Simulation summary

According to PBE, Hf1 Ir1 O8 Ru2 (space group C2/m) (uniaxial strain ∥ [100]: -1.2%) has a lattice constant a of 9.163 Å, a lattice constant b of 6.295 Å, a lattice constant c of 4.693 Å, a density of 8.599 g/cm³, a mean distance to the nearest neighbour of 1.985 Å and a shortest distance from Ir to its first shell of neighbours of 2.006 Å.
According to optB88-vdW, A15 Nb3Pt (space group Pm-3n) (-1% biaxial strain in the (001) plane) has a density of states within about 0.2 eV of the Fermi level of 1.232 states/eV per atom.
At the PBEsol level, Hf1 O4 Ti1 (space group C2/m) (C2/m ordered phase, 75% dissimilar pairs) (remark: doubtful: it includes the strain energy of another functional's geometry) shows a formation energy of -3.37 eV/atom. In the lab, Hf1 O4 Ti1 (orthorhombic alpha-PbO2 type, disordered, Pbcn) shows a formation enthalpy of -2034 kJ/mol, or -3.513 eV/atom (powder, 298 K, oxide-melt solution calorimetry with tabulated oxide enthalpies).
At the SevenNet-l3i5 (machine-learned potential) level, Cu1 Pt1 (space group P$\bar{6}$m2) shows a formation energy of -0.14 eV/atom.
According to PBEsol, Hg2 Pb1 Te4 Zn1 (space group Pmm2) has a volume of 35.3 Å³/atom.
According to LDA, In2 Li1 Pt1 (space group Fm$\bar{3}$m) has a density of states within about 0.2 eV of the Fermi level of 0.246 states/eV per atom and a mean Fermi velocity of 10.88 10⁵ m/s.
According to r2SCAN, Se5 Ta1 V1 (space group I4mm) has a formation energy of -0.29 eV/atom.
At the PBEsol level, Hf1 Mo1 Si1 (space group P3m1) shows a density of states within about 0.2 eV of the Fermi level of 0.528 states/eV per atom, a mean Fermi velocity of 4.105 10⁵ m/s, a Drude plasma energy (mean over directions) of 4.216 eV, a Drude plasma energy (in the basal plane) of 4.509 eV, a Drude plasma energy (along c) of 3.558 eV and a resistivity times mean free path, ρλ (mean over directions) of 13.62 10⁻¹⁶ Ω m².
According to LDA, I2 Mo1 P2 W1 (space group P$\bar{6}$m2) has a density of states within about 0.2 eV of the Fermi level of 0.655 states/eV per atom.
According to HSE03, Ga2In3N4As (space group Imm2) has a calculated band gap of 0.00 eV.
At the PBE level, Al2 Ti1 (space group Fm$\bar{3}$m) shows a density of states within about 0.2 eV of the Fermi level of 0.660 states/eV per atom, a mean Fermi velocity of 4.116 10⁵ m/s, a shear modulus (Hill average) of 7.11 GPa, a Young's modulus (Hill average) of 20.64 GPa, an elastic constant C11 of 81.38 GPa and an elastic constant C12 of 66.17 GPa.
At the PBE level, B8 Co8 Lu1 Y1 (space group P$\bar{4}$m2) shows a volume of 9.6 Å³/atom.
According to rigid-ion Morse (force field), Sr2CaTi2O7 (space group I4mm) (+1.5% uniaxial strain along [001]) has an energy relative to the unstrained cell of 1.340 meV/atom and a uniaxial stress, positive in tension of 2.228 GPa.
At the PBE+D3 level, In2 P1 Sb1 (space group P3m1) shows a bulk modulus of 47 GPa.
According to LDA, Ba1 Hf2 O6 Pb1 (space group P4/mmm) ([110], [001] shear strain component = +6.75%) (remark: doubtful) has an electron effective mass of 0.89 m_e.
At the PBEsol level, Ba2 O6 Pb1 Zr1 (space group Fm$\bar{3}$m) (+1% biaxial strain parallel to (111)) shows a volume of 15.3 Å³/atom.